First-principles data

According to r2SCAN-L, the (1 0 0) surface plane of Ga5P2Sb3 (space group #44) (film thickness 4.1 Å) has a theoretical smallest valence-to-conduction band gap at the same k-point of 1.640 eV. Measurements on GaP0.40Sb0.60 (alloy, zinc blende, F-43m) find a band gap of 1.04 eV (film, 300 K, spectroscopic ellipsometry). At the HSE06 level, Ru4CoAl5 (space group #123) (remark: doubtful: it includes the strain energy of another functional's geometry) shows a formation energy per atom of -0.75 eV per atom. According to r2SCAN, the Sb_{Se} defect (site 1 of 6) in a sheet of WMo4S4Se6 (on 1 of 12 sublattice sites) has a largest atomic spin magnetic moment of 0.199 μ_B. According to r2SCAN, a neutral Ag vacancy in Pt5Ag (space group P4/mmm) (24-atom cell, Pt-rich) (remark: doubtful) has an energy of formation of 1.35 eV. According to MS0, a neutral Pt vacancy in MgWPt2 (space group P4/mmm) (32-atom cell, from the pure elements) (remark: doubtful: it includes the strain energy of another functional's geometry) has an energy of formation of 3.35 eV. According to PBEsol, Fr3Ag3Sb2 (space group R-3m) has a formation energy per atom of -0.26 eV per atom. According to PBEsol, Sn4Hf3ZrS12 (space group #6) has a CBM effective mass of 0.65 m₀. At the HSE06 level, a neutral Tl vacancy (site 1 of 2) in NaTl3Br4 (space group Cmmm) (32-atom cell) (remark: doubtful: the k-mesh, or the interpolation on it, may be too coarse) shows a theoretical maximum bandgap in the neighbourhood of the Fermi energy of 2.788 eV. According to HISS, the (1 0 1) surface plane of Hf4TiZn5 (space group #123) (film thickness 12.6 Å) has a surface energy σ of 2.14 J/m². According to PBEsol, a (100) slab of Sc2Pt2Ga (thickness t ≈ 8 Å (ordered-cell indices)) has a DOS near EF (about ±0.2 eV) of 0.738 states/eV per atom. According to r2SCAN, the neutral V_{Zn} defect (next to 3 Si) in Ca2Zn2SiGe (space group #187) (24-atom supercell, elemental reference states) has an energy of formation of 1.69 eV. According to HSE06, the neutral V_{Ga} defect (site 3 of 6) in InGa6P5As2 (space group #160) (supercell size: 42 atoms) (remark: doubtful) has a net spin magnetization integrated over the cell of 0.500 μ_B and a largest atomic spin magnetic moment of 0.069 μ_B. According to N12, the neutral Nb_{i} defect in AlNbCN (space group #156) (36-atom supercell, elemental reference states) (remark: doubtful: it includes the strain energy of another functional's geometry) has an energy of formation of 0.58 eV. At the r2SCAN level, the Au_{Al} defect in G-phase MnAl12 (8.33% Au-doped) shows an a-axis lattice constant of 7.427 Å, a mean distance between the dopant and its 11 nearest neighbours of 2.781 Å and a change in average atomic volume of 0.541 %. According to rev-vdW-DF2, Ge2TeSSe2 (space group #4) has a cell volume per atom of 28.1 Å³/atom. At the LAK level, tellurium(IV) oxide (space group #46) (remark: doubtful: it includes the strain energy of another functional's geometry) shows a formation energy per atom of -1.16 eV per atom. In experiments on TeO2 (P41212), the formation enthalpy is -77.58 kcal/mol (291 K). At the r2SCAN level, the Al_{Si} defect (site 1 of 4) in Ge2Si (space group #25) (on 1 of 16 sublattice sites) shows a substitution energy E_sub of 0.32 eV. According to PBEsol, a (100) film of Ca2Au2Al (about 15 Å thick (on the ordered crystal's own axes), with Cu for the outermost Au) has a work function of 2.73 eV. At the PBEsol level, MgAgO2 (space group #65) shows a bulk modulus of 135 GPa. According to LDA, HfZr2AlN (space group Cmcm) has a formation energy per atom of -1.25 eV per atom. According to PBEsol+U, the (0 0 1) surface plane of scheelite scandium orthovanadate (film thickness 13.2 Å) has an ionization energy of 7.71 eV. At the SevenNet-0 (machine-learned potential) level, Cu2ZnSiS3Te (space group Cc) shows a formation energy per atom of -0.42 eV per atom. At the rVV10 level, a two-dimensional (2D) nanosheet of gallium monosulfide (space group #12) (1 monolayer) (remark: doubtful) shows a reciprocal of the direction-averaged inverse hole effective mass of 0.803 m₀. At the r2SCAN+rVV10 level, the (0001) surface of MoPt3Pd3 (space group P63/m) (6.7 Å film) shows a work function of 5.30 eV.